Simulation summary

MoP [P-6m2], at 1.5 GPa; DFT (PBE); average DOS within approximately ±0.2 eV of the Fermi level: 0.394 states/eV per atom; mean Fermi velocity ⟨v$_F$⟩: 6.158 10⁵ m/s
Na$_3$AuBr$_4$ [I4/mmm, no. 139]; PET-OMAD-S (machine-learned potential) (remark: without LO-TO splitting); highest optical phonon frequency at Γ: 166 cm-1
RbBr [Pm$\bar{3}$m, no. 221], -1% (001) biaxial strain; PET-OMat-S+D3(BJ) (machine-learned potential); volume: 34.2 A^3/atom [experimental value: unstrained RbBr (Fm-3m): volume = 40.65 Å³/atom (diffraction)]
WGeSi [I4mm, no. 107]; DFT (PBE); volume: 14.6 A^3/atom
ordered WS$_{0.5}$Se$_{1.5}$ [P3m1, no. 156], uniaxial strain ∥ [1$\bar{1}$00]: -1.5%, transverse dimensions constant; GW (G0W0@PBE); calculated electronic band gap: 1.24 eV
Ni$_2$InBi [Immm, no. 71]; DFT (PBE); average DOS within approximately ±0.2 eV of the Fermi level: 0.647 states/eV per atom; mean Fermi velocity ⟨v$_F$⟩: 5.284 10⁵ m/s
A-Gd$_2$O$_3$, -0.5% (0001) biaxial strain; SevenNet-l3i5 (machine-learned potential); volume: 14.4 A^3/atom [experimental value: unstrained Gd2O3 (Ia-3): volume = 15.70 Å³/atom (diffraction)]
cubic CsPbBr$_3$ [Pm$\bar{3}$m, no. 221]; DFT-LDA (remark: doubtful: it includes the strain energy of another functional's geometry); total energy with respect to the Pnma structure: 52.76 meV atom⁻¹